According to MACE-MPA-0 (machine-learned potential), zinc metastannate (ZnSnO3) in C2/m (-1.5% uniaxial strain along [001]) has a V/N of 12.7 A^3/atom.

Measurements on PbZrO3 (Pbam) find a volume of 14.27 Å³/atom (100 K, diffraction). According to DFT (PBEsol), cubic perovskite lead zirconate has a V/N of 14.2 A^3/atom.

At the MACE-MPA-0 (machine-learned potential) level, ScInN2 in Pmm2 (-1.5% biaxial strain in the (001) plane) shows a V/N of 12.0 A^3/atom.

At the MACE-MPA-0 (machine-learned potential) level, BaPbTi2O6 in I4mm shows a V/N of 14.2 A^3/atom.